Calculations on a (010) film of Ta2AsP (about 8 Å thick ({100} on the underlying tetragonal axes), with Bi for the outermost As) with r2SCAN+SOC yield a work function φ of 4.39 eV.
With DFT-PBE, we obtain for the (110) surface of TiAu4 (space group I4/m) (9.1 Å film) a work function φ of 4.76 eV.
Calculations on a (110)-oriented zinc-blende FeN surface (22.1 Å thin film) with RPBE (remark: doubtful) yield a work function φ of 4.47 eV.
With AM05, we obtain for a (112̄0)-oriented NbSiC₂ surface (space group R3m) (8.0 Å thin film) a work function φ of 3.78 eV.
Calculations on a (001)-oriented film of PtMo (approximately 10 Å in thickness, {10-10}-oriented with respect to the parent hexagonal axes) with optB86b-vdW yield a work function φ of 5.27 eV.
With DFT-PBEsol, we obtain for a (010)-oriented HfTi₂CN₂ surface (space group Imm2) (6.5 Å thin film) a work function φ of 3.09 eV.
Calculations on substitutional As on the S site in a sheet of GaTlSSe (11.1% As-doped) with DFT-PBE (remark: doubtful) yield a work function φ of 5.54 eV.
With rev-vdW-DF2, we obtain for a two-dimensional (2D) nanosheet of TaS₂ (space group R3̄m) (4L) a work function φ of 5.20 eV. In experiments on TaS2 (P63/mmc), the work function is 5.6 eV.
With DFT-PBE, we obtain for a (010)-oriented TiSi₂ surface (space group Immm) (15.4 Å thin film) a work function φ of 4.31 eV. In the lab, TiSi2 (Fddd) shows a work function of 3.95 eV.
With DFT (r2SCAN), we obtain for a (110)-oriented Al₂NiPt surface (space group Pmmm) (10.6 Å thin film) a work function φ of 4.88 eV.
Calculations on a (112̄0)-oriented film of AgCo (t ≈ 8 Å, outermost Ag atoms replaced with Pd) with RPBE yield a work function φ of 4.35 eV.
With DFT (r2SCAN), we obtain for a (101̄0)-oriented ZrHf₂CN₂ surface (space group P3̄m1) (11.2 Å thin film) a work function φ of 3.79 eV.
With DFT-PBEsol, we obtain for a (110)-oriented Nb surface (9.4 Å thin film) a work function φ of 4.59 eV. Measurements on the (110) surface of Nb (Im-3m) find a work function of 4.63 eV ((110) face).
Calculations on a (001)-oriented IrRu₂ surface (space group C2/m) (18.7 Å thin film) with DFT-PBE yield a work function φ of 5.05 eV.
Calculations on a (100)-oriented MoWSi₄ surface (space group Cmmm) (6.8 Å thin film) with DFT-PBE yield a work function φ of 4.25 eV.
Calculations on the (001) surface of rock-salt LaTe (space group Fm-3m) (19.5 Å film) with DFT-PBE yield a work function φ of 2.89 eV.
With DFT-PBE, we obtain for a (100)-oriented FeB-type TiSi surface (space group Pnma) (13.1 Å thin film) a work function φ of 2.95 eV.
With DFT (LDA), we obtain for a two-dimensional (2D) nanosheet of SnZrS₂Se₂ (space group Cm) (1 monolayer) (remark: doubtful) a work function φ of 6.27 eV.
Calculations on the (11-20) surface of AuCu2 (space group P-3m1) (6.8 Å film) with DFT-PBE yield a work function φ of 4.75 eV.
Calculations on a (110)-oriented AlZnMn₂ surface (space group P4/mmm) (3.9 Å thin film) with DFT-PBE yield a work function φ of 4.29 eV.
With DFT (LDA), we obtain for a two-dimensional (2D) nanosheet of SnCuO₂ (space group P4mm) (2L) (remark: doubtful) a work function φ of 5.38 eV.
With DFT-PBEsol, we obtain for the (010) surface of Ag2PdSn (space group P21/m) (9.4 Å film) a work function φ of 4.64 eV.
Calculations on a (110) film of LaAu (about 10 Å thick) with DFT (LDA) yield a work function φ of 3.09 eV.
Calculations on a (112̄0)-oriented Bi2Te3-type In₂Te₃ surface (6.4 Å thin film) with DFT-PBEsol yield a work function φ of 4.78 eV.